DFT results

## corundum-type In2O3 (R-3c), (0001) surface, 9.8 Å film
HSE06@PBE results
ionisation energy: 7.47 eV
experiment: In2O3 (Ia-3): ionisation energy = 8.15 eV

## ordered In₀.₂Al₀.₈Sb (P1), neutral Sb vacancy (V_Sb) (site 3 of 5), 30-atom cell
AM05 results
remark: doubtful: the moment doesn't fit the electron count, so bands are partly filled on this k-mesh
total magnetization of the cell: 0.704 μB
maximum local spin moment: 0.176 μB

## PbSnO₂ (I4̄m2)
rVV10 results
theoretical largest energy gap near the Fermi level: 0.568 eV
theoretical ε(lowest unoccupied) − ε(highest occupied): 0.568 eV

## CoAuSi₄ (R3̄m), (112̄0) surface, 3.9 Å film
PET-OMat-S (machine-learned potential) results
surface energy per unit area: 1.01 J/m2

## ordered Hg₀.₂₅Zn₀.₇₅S (P3m1), (112̄0) surface, 3.9 Å film
DFT (PBEsol) results
E_vac − E_CBM: 3.65 eV

## tetragonal WO3 (P4/ncc), (100) surface, 5.3 Å film
DFT (PBEsol) results
E_vac − E_CBM: 5.87 eV
experiment: WO3 (P21/c): electron affinity = 6.4 eV

## Ni₃S₂ (R32), (0001) surface, 4.7 Å film
r2SCAN meta-GGA results
theoretical VBM–CBM gap: 0.00 eV
experiment: bulk Ni3S2 (R32): band gap = 0 eV (a metal, no gap)

## rocksalt NaCl
HSE06@PBE results
theoretical Eg^dir: 6.298 eV
experiment: band gap = 9.1 eV

## monoclinic Ag₂CO₃, (001) surface, 14.8 Å film
PET-OMat-S (machine-learned potential) results
surface energy per unit area: 0.33 J/m2

## TiSn₃S₄TeSe₃ (R3m)
PBE+rVV10L results
remark: doubtful: it includes the strain energy of another functional's geometry
ΔE_mix vs. R3m TiSn₃S₄Te₄ and R3m TiSn₃S₄Se₄: -0.628 meV/atom

## bcc W, (111) surface, 10.1 Å film
AM05 results
remark: doubtful: it includes the strain energy of another functional's geometry
surface energy per unit area: 3.86 J/m2
experiment: W (Im-3m): mean surface energy = 2.8 J/m² (crystal-vapor)

## Al2O3 (Pbcn), (100) surface, 7.1 Å film
DFT (PBE) results
theoretical VBM–CBM gap: 3.96 eV
experiment: bulk Al2O3 (α (sapphire), R-3c): band gap = 8.8 eV

## α-MgPd₃ (I4/mmm), Cd substitutional on Pd (Cd_Pd) (site 1 of 3), 4.17% Cd
DFT (PBE) results
remark: doubtful
DOS within ~0.4 eV of EF: 0.629 states/eV per atom

## alpha-Si₃N₄, S substitutional on N (S_N) (site 3 of 4), 1 in 16
HSE06@PBE results
theoretical largest energy gap near the Fermi level: 2.840 eV
theoretical ε(lowest unoccupied) − ε(highest occupied): 1.471 eV
total magnetization of the cell: 1 μB
maximum local spin moment: 0.187 μB
experiment: undoped Si3N4 (P31c): optical gap = 5.6 eV (powder, diffuse reflectance edge)

## PdAuSn₈ (C222), (010) surface, 5.8 Å film
r2SCAN meta-GGA results
workfunction: 4.25 eV

## alpha-LaC₂, N substitutional on C (N_C), 1 in 16
r2SCAN meta-GGA results
ΔE_sub: -1.34 eV